hybrid DFT (HSE06) run on Li2Al2SiS6 in #9 finished: computed smallest direct gap = 4.026 eV, hole mass (harmonic mean over directions) = 0.941 m_e
hybrid DFT (HSE06) run on CsRbLa2O4 in P-6m2 finished: computed smallest direct gap = 4.528 eV
HSE06@PBE run on BaPbSn2O6 in #25, -3% (010) biaxial strain finished: computed smallest direct gap = 3.924 eV
hybrid DFT (HSE06) run on BaGa2PbO6 in #148 finished: computed smallest direct gap = 3.955 eV
HSE06@PBE run on wolframite-type indium orthotantalate, ε_[100] = -1%, uniaxial finished: computed smallest direct gap = 5.667 eV
hybrid DFT (HSE06) run on Cu3NbS3Se in #160 finished: computed smallest direct gap = 3.103 eV
r²SCANh run on orthorhombic BaSi2 in Pnma, +3.6% biaxial strain in the (100) plane, other dimensions held finished: computed smallest direct gap = 1.607 eV [experimental value: BaSi2 (Pnma): smallest direct gap = 1.39 eV (film, 500 nm, 295 K, direct absorption edge from photocurrent spectrum)]
hybrid DFT (HSE06) run on InNbP2O8 in C2/m finished: computed smallest direct gap = 3.211 eV, median energy of the optical transitions = 8.290 eV
hybrid DFT (HSE06) run on ordered Mg0.25Zn0.75Se in #215 finished: computed smallest direct gap = 2.600 eV, hole mass (harmonic mean over directions) = 0.340 m_e
GLLB-SC run on alpha-Si3N4 in P31c finished: computed smallest direct gap = 7.688 eV [experimental value: optical gap = 5.6 eV (powder, diffuse reflectance edge)]
HSE06@PBE run on LaYAl2O6 in #44, ε_[100] = +1.6%, uniaxial finished: computed smallest direct gap = 5.971 eV
r²SCAN+SOC run on CaSnS3 in #63, lattice parameters set to SrSnS3 values finished: computed smallest direct gap = 0.720 eV [experimental value: CaSnS3 (orthorhombic, Pnma): band gap = 1.72 eV (film)]